[HISS] A15 AlNb3 [Pm-3n], at 3 GPa: cell volume per atom = 17 Å³ per atom
[MACE-MPA-0 (machine-learned potential)] FeSi-type RuSi [P213], -0.75% biaxial strain in the (111) plane: cell volume per atom = 13 Å³ per atom
[DFT-HSE06] YLaAsSb [R3m]: E_f = -1.6 eV per atom
[DFT (LDA)] Ag2Pd5Te [I4mm], -2.4% uniaxial strain along [001]: DOS within ~0.2 eV of E_F = 0.461 states/eV per atom
[PBEsol+DMFT] Cr2Te3 [R-3]: largest screened d-shell local moment in the paramagnetic phase = 3.315 μB, max. d-shell μ_inst = 3.554 μB
[DFT-PBEsol] KCsGe2Sb2 [P3m1]: E_f = -0.2 eV per atom
[MS-B86bl] Mn2Pd3 [I4/mmm], spins parallel: magnetization M = 1.8 μB/atom
[DFT-HSE06] LuKO2 [P63/mmc], at 10 GPa: a-axis lattice constant = 3.305 Å, c = 11.96 Å, ρ = 7.227 g/cc, mean distance to the closest neighbouring atom = 2.332 Å, shortest K nearest-neighbour distance = 2.656 Å, maximum distance from K to its first-shell neighbors = 2.656 Å
[MACE-MPA-0 (machine-learned potential)] RuCaBa2Se6 [I4/m]: lowest optical phonon frequency at Γ (imaginary shown as negative) = -70.40 cm⁻¹
[r2SCAN+rVV10] ScGe2BiTe5 [P3m1], -2% biaxial strain in the (0001) plane: harmonic mean of the directional hole effective masses = 0.212 m0, strain energy = 6.987 meV/atom, average in-plane stress (tensile positive) = -1.871 GPa
[DFT-PBEsol] SnZnAu2S4 [P-42c]: calculated bandgap = 0.0 eV
[DFT-PBEsol] ordered PbGe0.25Si1.75 [P3m1]: DOS within ~0.4 eV of E_F = 0.411 states/eV per atom
[rVV10] SnTiS2Se2 [Cm]: E_f = -0.8 eV per atom
[PET-OMat-S (machine-learned potential)] Ga3NbZr4 [I4/mmm]: cell volume per atom = 19 Å³ per atom
[SOGGA] GaIn2Mg3Sr3 [P-62m], on the lattice of Ca3Mg3In2Ga (remark: doubtful): DOS within ~0.2 eV of E_F = 0.598 states/eV per atom
[DFT-PBEsol] SrAu2GeS2Se2 [P21212], P21212 order with 46% unlike pairs (remark: doubtful: it relaxed to a cell whose proportions differ from the given one's by over 8%): cell volume per atom = 25 Å³ per atom
[DFT-PBEsol] ZnPd2NiSc4 [R-3m]: elastic stiffness coefficient c33 = 173.9 GPa, elastic stiffness coefficient c44 = 28.37 GPa, Poisson's ratio (Voigt–Reuss–Hill average) = 0.360, polycrystalline longitudinal sound velocity = 5.006 km/s, aggregate shear-wave velocity V_S = 2.339 km/s, Debye temperature Θ_D from the average sound velocity = 304.6 K
[vdW-DF2] W2InCuO8 [C2/c]: calculated lowest direct bandgap = 0.775 eV
[DFT-HSE06] Co3Ti2S2 [R-3m], on the lattice of Co3Sn2S2 (remark: doubtful): magnetization M = 0.1 μB/atom
[PET-MAD-S 1.6 (machine-learned potential)] galena (PbS) [Fm-3m]: cell volume per atom = 27 Å³ per atom; vs measured: volume = 25.86 Å³/atom (120 K, diffraction)
[DFT-PBEsol] TaNa3SeTe3 [R3m]: cell volume per atom = 30 Å³ per atom
[DFT (LDA)] MoSnS2Se2 [Pm], at 8 GPa: DOS within ~0.2 eV of E_F = 0.480 states/eV per atom
[MS2] Pd2BiSbAs2 [P21]: DOS within ~0.4 eV of E_F = 0.351 states/eV per atom
[DFT-r2SCAN] VNb6 [C2/m]: DOS within ~0.2 eV of E_F = 1.503 states/eV per atom